PbO (Fm-3m) | PBE | volume: 17.9 Å³/atom; vs measured: PbO (P4/nmm): volume 19.63 Å³/atom (78 K, diffraction)